DFT results

ordered Cd₀.₈Hg₀.₂S in No. 156 by PET-MAD-S 1.6 (machine-learned potential) => volume 25.5 Å³/atom
SnCdSe₂ in No. 123, +2.4% uniaxial deformation along [001], cell otherwise fixed by PBE => energy relative to the unstrained cell 4.569 meV/atom, uniaxial stress, positive in tension 2.255 GPa
BaMnSbBi in No. 139 by HSE06 (remark: doubtful: the step to a band edge, which was taken from another method's bands, may not hold here) => calculated smallest direct gap 0.569 eV
delta-TiH2 in Fm-3m by PBEsol => mean Fermi velocity 1.954 10⁵ m/s
ordered Si₂.₅Ge₀.₅N₄ in No. 6, (001) in-plane biaxial strain of +3%, no out-of-plane cell relaxation by r2SCAN => mean distance to the nearest neighbour 1.763 Å, shortest distance from Ge to its first shell of neighbours 1.830 Å, longest distance from Ge to its first shell of neighbours 1.865 Å
ordered GaP₀.₂₅Sb₀.₅As₀.₂₅ in No. 6 by PBEsol+D3(BJ) => energy of formation -0.17 eV/atom
beta-Ca₃Al₂N₄, under uniaxial strain of -1% in the [001] direction by PBE => lattice constant a 10.65 Å, lattice constant b 8.312 Å, lattice constant c 5.487 Å, density 3.150 g/cm³, mean distance to the nearest neighbour 2.093 Å, shortest distance from Al to its first shell of neighbours 1.899 Å; vs observed: unstrained Ca3Al2N4 (monoclinic, first polymorph): density 3.097 g/cm³ (single crystal, calculated from X-ray cell)
diamond cubic Sn by WC => density of states within about 0.2 eV of the Fermi level 0.061 states/eV per atom, shear modulus (Hill average) 22.01 GPa, Young's modulus (Hill average) 56.35 GPa, elastic constant C11 63.44 GPa, elastic constant C12 32.25 GPa, elastic constant C44 27.73 GPa; vs observed: C11 69 GPa (inelastic neutron scattering), C12 29.3 GPa (gray tin, 300 K), C44 36.2 GPa (gray tin, 300 K); Sn (I41/amd): shear modulus 20 GPa; Sn (β, I41/amd): Young's modulus 50 GPa
GaSe in P-6m2 by PBE+D3(BJ) => volume 24.4 Å³/atom; vs observed: volume 24.14 Å³/atom (diffraction)
YAP (YAlO₃) by PBE => volume 10.4 Å³/atom; vs observed: YAlO3 (P63/mmc): volume 12.34 Å³/atom (diffraction)
PbSe, sheet by r2SCAN => lowest optical phonon at the zone centre (negative if imaginary) 142.0 cm⁻¹
KRbCd₂O₃ in No. 166 by PBE => lattice constant a 6.903 Å, lattice constant c 15.20 Å, density 3.157 g/cm³, mean distance to the nearest neighbour 2.438 Å, shortest distance from K to its first shell of neighbours 3.451 Å, longest distance from K to its first shell of neighbours 3.451 Å
ordered Ga₂Sb₀.₅P₁.₅As in No. 8 by GFN1-xTB (tight binding) => volume 23.8 Å³/atom
rutile-type TaO₂, at a pressure of 6 GPa by PBEsol => volume 11.4 Å³/atom; vs observed: TaO2 (I41/a) at ambient pressure: volume 11.31 Å³/atom (diffraction)
elpasolite Cs₂LiLaCl₆ by PET-MAD-S 1.6 (machine-learned potential) => energy of formation -2.48 eV/atom
ordered BeSe₀.₂₅S₀.₇₅ in No. 215 by PBEsol => Poisson's ratio (Hill average) 0.223, longitudinal speed of sound in a polycrystal 7.711 km/s, transverse speed of sound in a polycrystal 4.604 km/s, elastic Debye temperature 617.6 K
W3Mn in Pm-3n by MACE-MPA-0 (machine-learned potential) => energy of formation 0.10 eV/atom
ordered Si₀.₂₅Ge₀.₇₅ in No. 186 by PET-MAD-S 1.6 (machine-learned potential) => volume 22.1 Å³/atom
BiVS₄ in No. 187 by r2SCAN+rVV10 => net moment 0.16 μB/atom
ordered W₀.₂₅Mo₀.₇₅S₁.₇₅Te₀.₂₅ in No. 156 by PBE+D3(BJ) => calculated band gap 0.39 eV
InVN2Cl2 in Cm, -1% biaxial strain in the (100) plane by PBE+D3(BJ) => longest distance from N to its first shell of neighbours 2.135 Å, strain normal to the (100) plane 0.741 %
h-BN in No. 194, under uniaxial strain of +1.6% in the [1-100] direction by PBE0 => calculated smallest direct gap 5.528 eV; vs observed: BN (hexagonal (layered), P63/mmc): smallest direct gap 6.42 eV (film, 300 K, photocurrent excitation spectroscopy)
Mn₂Co₂₁B₆ in No. 225 by PBE => energy of formation -0.17 eV/atom
Ho in No. 194 by PBE => lattice constant a 3.668 Å, lattice constant c 5.908 Å, density 7.957 g/cm³, mean distance to the nearest neighbour 3.635 Å; vs observed: a = 3.58, c = 5.627 Å (hcp, 298 K), density 8.76 g/cm³ (hcp, 298 K)